[PET-OMAD-S (machine-learned potential)] In3AlP2As2 (Amm2), +1.5% uniaxial strain along [001]: V/N = 25 A^3/atom
[revTPSS] Rb2NaInCl6 (Fm-3m): V/N = 29 A^3/atom
[PET-MAD-S 1.6 (machine-learned potential)] CdTe (P63/mmc): V/N = 29 A^3/atom [experiment: CdTe (F-43m): volume = 34.01 Å³/atom (diffraction)]
[rVV10] PbZn2SeTe2 (P3m1): V/N = 26 A^3/atom
[r²SCAN] C5Ge2Si3 (No. 44): V/N = 12 A^3/atom
[PET-OMat-S (machine-learned potential)] La2Rh2Sb (No. 71): V/N = 24 A^3/atom
[LAK] K4CdAs2 (No. 166): V/N = 39 A^3/atom [experiment: volume = 38.42 Å³/atom (diffraction)]
[HSE] PtZn2Ge (No. 194): V/N = 16 A^3/atom
[HSE] MgPb2Se3 (P-3m1): V/N = 26 A^3/atom
[HSE] Rb2HgBi (No. 63): V/N = 43 A^3/atom
[AM05] HfTi2O (No. 65): V/N = 14 A^3/atom
[SevenNet-l3i5 (machine-learned potential)] Na2SrO2 (P-3m1): V/N = 16 A^3/atom
[PET-OMat-S (machine-learned potential)] Ir6Zn3ZrAl2 (Immm): V/N = 15 A^3/atom
[GGA-PBEsol] Mn4GaC (No. 97) (remark: not the ground state; doubtful): V/N = 10 A^3/atom
[DFT-LDA] PbTe (No. 194), +1.6% uniaxial strain parallel to [11-20]: V/N = 33 A^3/atom [experiment: unstrained PbTe (Fm-3m): volume = 33.60 Å³/atom (diffraction)]
[PET-OMat-S (machine-learned potential)] ZnO (No. 160), +3% uniaxial strain parallel to [0001]: V/N = 13 A^3/atom [experiment: unstrained ZnO (P63mc): volume = 11.90 Å³/atom (298 K, diffraction)]
[SG4] Al3PAs2 (No. 119): V/N = 22 A^3/atom
[PET-OMat-S (machine-learned potential)] Al2BAs3 (No. 156), 1.5 GPa: V/N = 20 A^3/atom
[r²SCAN] Al5C3N (No. 186): V/N = 11 A^3/atom [experiment: volume = 11.22 Å³/atom (diffraction)]
[r2SCAN+D3(BJ)] SnPtMo2S8 (No. 187): V/N = 19 A^3/atom
[GGA-PBEsol] CoV (No. 221): V/N = 12 A^3/atom
[r²SCAN] KIrTe2 (No. 164): V/N = 28 A^3/atom
[PET-OMat-S (machine-learned potential)] CaHgBr2 (R-3m): V/N = 42 A^3/atom
[GFN1-xTB (tight binding)] GaAl2As3 (C2221): V/N = 22 A^3/atom
[GGA-PBEsol] In4AlP5 (Imm2): V/N = 24 A^3/atom
[GGA-PBEsol] YPd2Ge2 (No. 139): V/N = 18 A^3/atom
[r²SCAN] Pb2Sn2Te3Se (No. 8): V/N = 32 A^3/atom
[PET-OMAD-S (machine-learned potential)] Ca2SnTe3 (No. 71), -1% uniaxial strain parallel to [010]: V/N = 31 A^3/atom
[BEEF-vdW] MgTi2CSn (No. 123): V/N = 16 A^3/atom
[r²SCAN] Zn3HgS2Se2 (No. 160): V/N = 23 A^3/atom
[HSE] BeZnGe2As4 (No. 82): V/N = 21 A^3/atom
[GGA-PBEsol] Al5As3Sb2 (No. 44), ε_biax = +3% in the (001) plane: V/N = 26 A^3/atom